DFT (PBE) predicts that ordered AlP0.5As0.5 (space group #156) has a harmonic mean of the directional hole effective masses of 0.325 m0.

PBE0@PBE predicts that Mg2CdZn3Se6 (space group #156) (+1% biaxial strain in the (11-20) plane, other dimensions held) has a computed direct gap Eg,dir of 2.693 eV.

DFT (PBE) predicts that ZrSiO4 (space group #4) has a volume per atom of 10.3 Å³/atom. In experiments on ZrSiO4 (I41/amd), the volume is 10.95 Å³/atom (diffraction).

PW91 predicts that a nanosheet of Al2NCl has a CBM effective mass of 0.65 m0.

DFT (PBE) predicts that NbMoCo4 (space group #216) (-3.6% biaxial strain in the (001) plane, other dimensions held) has a DOS near EF (about ±0.2 eV) of 1.619 states/eV per atom.

DFT-LDA predicts that SbVSe4 (space group #187) (+3% biaxial strain in the (11-20) plane, other dimensions held) has a DOS near EF (about ±0.2 eV) of 0.429 states/eV per atom, an electron spin polarization in an energy window around EF of -19.39 % and a highest spin magnetic moment among all atomic sites of 1.225 μ_B.

DFT (PBE) gives ordered Sc0.5Ga0.5N (space group #227) (remark: doubtful: it includes the strain energy of another functional's geometry) an energy relative to the P4/mmm ordering of -41.89 meV/atom.

CHGNet 0.3.0 (machine-learned potential) predicts that Zn4S3Se (space group P3m1) (+1.5% biaxial strain in the (11-20) plane) has a volume per atom of 21.3 Å³/atom.